Computed values

According to r2SCAN+rVV10, Al2Se3 (aluminium selenide) [No. 59] (nonmagnetic calculation) has a volume of 25.9 Å³ per atom. Experimentally, Al2Se3 (Cc) has a volume of 24.63 Å³/atom (diffraction).
At the r2SCAN+U level, Y2CuO4 [Cmce] shows a volume of 12.6 Å³ per atom.
According to LDA against the same mixture relaxed again, PbPd9 [No. 65] (compare: mixture) has an energy in LDA above the mixture of its competing phases of 17 meV per atom.
At the DFT-r2SCAN level, Fe2ZnAl3 [I4122] shows an energy of formation of -0.13 eV per atom.
According to r2SCAN+rVV10, TiSr2SiO6 [No. 19] has a density of 4.33 g/cm³, an energy above competing phases of 50 meV/atom and a cohesive energy of 6.44 eV/atom.
According to DFT-PBEsol, Li3Sb (lithium antimonide) [No. 225] (compare: structure) has a volume in PBEsol of 17.05 Å³ per atom and a formation energy in PBEsol of -0.655 eV per atom. In experiments on Li3Sb (Fm-3m), the volume is 17.64 Å³/atom (diffraction).
At the r2SCANh level, La2NiRuO6 [P21/c] shows a largest atomic moment of 1.66 μB, a magnetisation of 0.00 T and a lead of parallel spins over the best other order of -3 meV per magnetic atom.
At the DFT-r2SCAN level, NbRuSrBaO6 [No. 194] shows a density of 6.47 g/cm³, an energy above competing phases of 25 meV/atom, a cohesive energy of 6.04 eV/atom and a states at Fermi level of 0.05 per eV per atom.